DFT results

formula & symmetry & system & theory & remark & result & experimental value \\
\hline
B2 O6 Sn1 V1 & R-3, No. 148 & -2.4% uniaxial strain along [0001], other dimensions held & r²SCAN & - & largest atomic spin magnetic moment 1.076 μ_B; elastic strain energy 2.841 meV atom⁻¹; tension-positive uniaxial stress -2.982 GPa & - \\
Ca2 Co1 Cu1 N2 & Pmmm, No. 47 & - & r²SCAN & - & largest atomic spin magnetic moment 1.503 μ_B & - \\
Eu1 Ge3 Ni1 & I4mm, No. 107 & - & rSCAN & - & largest atomic spin magnetic moment 6.445 μ_B & - \\
trirutile copper(II) tantalate & - & - & r²SCAN & - & largest atomic spin magnetic moment 0.692 μ_B & - \\
K1 O6 Rb1 U2 & Fm-3m, No. 225 & +2% uniaxial strain along [111] & HSE06 & - & largest atomic spin magnetic moment 0.876 μ_B & - \\
C20H12N4NiS8 & P-1 & at 4 GPa & HISS & - & largest atomic spin magnetic moment 0.144 μ_B & - \\
cesium hexafluoroosmate(V) & R-3m, No. 166 & +1% uniaxial strain along [1-100], other dimensions held & r²SCAN & - & largest atomic spin magnetic moment 2.286 μ_B; elastic strain energy -0.163 meV atom⁻¹; tension-positive uniaxial stress 0.331 GPa & - \\
K2VCl3F & Immm & spins alternating (001) planes & optB88-vdW & - & largest atomic spin magnetic moment 2.698 μ_B; ΔE with respect to the FM-initialized state -1.15 meV per V atom & - \\
Mn2HfZr2S8 & C2/m & - & HSE06 & - & largest atomic spin magnetic moment 4.400 μ_B & - \\
Bi1 Cr1 O3 & Pm-3m, No. 221 & on the lattice of TiBiO3 & TASK & - & largest atomic spin magnetic moment 2.929 μ_B & unstrained Bi1 Cr1 O3 (monoclinic distorted perovskite, C2/c): ordered moment 2.55 μB (powder, for Cr, neutron diffraction) \\
RbRuF6 & R-3m & - & MS-B86bl & - & largest atomic spin magnetic moment 2.150 μ_B & - \\
manganese(III) fluoride & C2/c, No. 15 & spins up-up-down-down & HSE06 & - & largest atomic spin magnetic moment 3.756 μ_B & MnF3 (monoclinic, C2/c): ordered moment 4 μB (for Mn, neutron diffraction) \\
Mn1 Pt2 Se6 & C2/m, No. 12 & spins alternating (110) planes & r2SCAN+rVV10 & - & largest atomic spin magnetic moment 3.337 μ_B; E − EFM (FM-initialized reference) 43.56 meV per Mn atom & - \\
C2 Li1 Ni1 O6 & R-3, No. 148 & - & PBEsol & doubtful: two programs disagree under PBEsol & largest atomic spin magnetic moment 0.850 μ_B & - \\
Ba1 La1 Ni1 O6 Sb1 & Cm, No. 8 & at 4 GPa & PBEsol & - & largest atomic spin magnetic moment 1.538 μ_B & - \\
VPt2S6 & R-3 & spins alternating (10-10) planes & r²SCAN & - & largest atomic spin magnetic moment 1.183 μ_B & - \\
Ba2LaRuO6 & R-3 & +3% uniaxial strain along [0001] & MGGAC & - & largest atomic spin magnetic moment 2.241 μ_B & unstrained Ba2LaRuO6 (P-1): ordered moment 1.96 μB (powder, for Ru, neutron diffraction) \\
Mg2 O3 V1 & Immm, No. 71 & -1% uniaxial strain along [010] & HSE06 & - & largest atomic spin magnetic moment 2.581 μ_B; elastic strain energy 1.048 meV atom⁻¹; tension-positive uniaxial stress -3.386 GPa & - \\
Co1 Ir9 Ru2 & P4/mmm, No. 123 & -1.2% biaxial strain in the (001) plane & PBEsol & doubtful & largest atomic spin magnetic moment 0.556 μ_B & - \\
Cr3 Mg1 Se8 V1 & R3m, No. 160 & - & PBEsol & - & largest atomic spin magnetic moment 2.760 μ_B & - \\
Fe1 K1 Se2 & C2/c, No. 15 & -0.75% biaxial strain in the (001) plane & PBEsol & - & largest atomic spin magnetic moment 2.683 μ_B; elastic strain energy 0.434 meV atom⁻¹; mean in-plane stress (negative in compression) -0.302 GPa & unstrained Fe1 K1 Se2 (C2/c): ordered moment 3 μB (powder, for Fe, neutron diffraction) \\
cubic potassium hexachlororhenate & - & +3% uniaxial strain along [001], other dimensions held & r²SCAN & not the ground state & largest atomic spin magnetic moment 2.491 μ_B; elastic strain energy 1.328 meV atom⁻¹; tension-positive uniaxial stress 0.720 GPa & unstrained K2ReCl6 (Fm-3m): ordered moment 2.6 μB (for Re, neutron diffraction) \\
Fe1 H6 Tl1 & R-3, No. 148 & - & HSE06 & not the ground state & largest atomic spin magnetic moment 2.503 μ_B & - \\
Ga1 In1 La6 Mn2 S14 & P3, No. 143 & spins ferromagnetic & HSE06 & - & largest atomic spin magnetic moment 4.506 μ_B & - \\